Computed values

Nb$_3$Rb$_2$O$_5$Cl$_7$ [C2/c, no. 15] was studied in r²SCAN shifted to the HSE06 gap, where its lowest photon energy with direct absorption coefficient α$_{dir}$ ≥ 1 μm⁻¹ equals 3.80 eV, its calculated absorption edge offset above E$_g$ equals 0.10 eV, its lowest photon energy with direct absorption coefficient α$_{dir}$ ≥ 10 μm⁻¹ equals 4.03 eV, its absorption coefficient at 589 nm from direct transitions equals 0.00 per μm and its η$_{max}$ of an ideal 0.5 μm thick solar cell (direct transitions only) equals 0.3 %.
AuFe$_4$Ti$_5$ [P4/mmm, no. 123] was studied in r2SCAN meta-GGA, where its ρλ along the worst axis equals 145 ×10⁻¹⁶ Ω m².
CaFe6Ga6 [Immm] was studied in r2SCAN meta-GGA, where its Ca 3d contribution to N(E$_F$) in states per eV per Ca atom equals 0.42, its Fe 3d contribution to N(E$_F$) in states per eV per Fe atom equals 0.73, its Ga 4s contribution to N(E$_F$) in states per eV per Ga atom equals 0.031 and its Ga 4p contribution to N(E$_F$) in states per eV per Ga atom equals 0.28.
Within r2SCAN meta-GGA, AuNb$_5$Ta$_4$ [P4/mmm, no. 123] is found to have an electron occupation of the 5d subshell per tantalum atom of 4.0, a normalized first moment of the occupied Ta 5d projected density of states about E$_F$ of -1.70 eV, an electron occupation of the 4d subshell per niobium atom of 4.3, a normalized first moment of the occupied Nb 4d projected density of states about E$_F$ of -1.81 eV, an electron occupation of the 5d subshell per gold atom of 9.5 and a normalized first moment of the occupied Au 5d projected density of states about E$_F$ of -5.46 eV.
Na-ordered gamma-Co$_2$NaO$_4$ was studied in r²SCAN+U, where its conduction-band density-of-states effective mass equals 2.8 m0, its effective DOS N$_c$ (T = 300 K) equals 1.2e+20 cm^-3, its spacing of the two lowest conduction bands in the spin channel of the CBM equals 0.00 eV, its hole effective mass m$_h$* equals 2.9 m0, its hole density-of-states effective mass equals 2.9 m0 and its effective density of states in the valence band at 300 K equals 1.2e+20 cm^-3.
Co$_3$V$_2$Si [P6$_3$/mmc, no. 194] was studied in r2SCAN meta-GGA, where its ρλ along the worst axis equals 29.6 ×10⁻¹⁶ Ω m².
Al$_2$ZnIr$_2$CoZr$_3$ [Amm2, no. 38] was studied in r2SCAN meta-GGA, where its shortest Co–Al distance equals 2.46 Å, its shortest Co–Zn distance equals 2.51 Å, its shortest Ir–Al distance equals 2.71 Å and its shortest Zr–Ir distance equals 2.76 Å.
Within r2SCAN meta-GGA, In$_3$Ni$_{12}$V [P4/mmm, no. 123] is found to have a magnetic moment per atom of 0.11 Bohr magnetons per atom.
BiSnInSr [Pmmm, no. 47] was studied in r²SCAN+rVV10, where its real part ε$_1$ of the complex permittivity for 633 nm light equals -20 and its imaginary part of the dielectric constant at a wavelength of 633 nm equals 21.
Within r2SCAN meta-GGA, Al$_3$AgY$_3$Si$_2$ [P$\bar{6}$2m, no. 189] is found to have a position of the reflectivity dip of 510 nm and a R at the reflectance dip of 50 %.
C$_{14}$H$_{17}$NO$_2$ [P2$_1$, no. 4] was studied in r²SCAN+rVV10, where its calculated minimum direct band gap equals 4.44 eV.
Within r2SCAN meta-GGA, Co$_5$La$_2$Si$_4$ [Fmmm, no. 69] is found to have an E$_{form}$ of -0.53 eV per atom.
NiSi [C2/m, no. 12] was studied in r2SCAN meta-GGA, where its modulus of rigidity (G) equals 70.1 GPa, its elastic modulus equals 185 GPa, its Poisson's ratio (μ) equals 0.32, its crystallographic density D$_x$ equals 6.02 g/cm³, its bulk modulus under hydrostatic loading equals 152 GPa and its universal anisotropy index A^U equals 2.3. When NiSi (B31 (MnP type), Pnma) is measured, the density is 5.86 g/cm³. When NiSi (Pnma) is measured, the Young's modulus is 132 GPa (average in polycrystalline thin film) and the bulk modulus is 165 GPa (powder, 300 K, synchrotron X-ray diffraction in a diamond anvil cell).
Within r2SCAN meta-GGA, Ti4V2In3C3 [C2/c] is found to have an avg. Bader charge (Ti) of 1.47 e, an avg. Bader charge (V) of 1.19 e, an avg. Bader charge (In) of -0.73 e and an avg. Bader charge (C) of -2.03 e.
Cs$_2$PaB$_2$O$_6$ [R$\bar{3}$m, no. 166] was studied in r²SCAN shifted to the HSE06 gap, where its RI (long-wavelength limit) equals 1.73, its high-frequency dielectric constant ε$_∞$ equals 2.98, its optical constant n at 589 nm equals 1.75, its Δn(λ → ∞) equals 0.069, its optical anisotropy Δn (589 nm) equals 0.071 and its Abbe number equals 41.
PaFeCsO$_5$ [C2/c, no. 15] was studied in r²SCAN+U, where its magnetic moment per atom equals 0.00 Bohr magnetons per atom.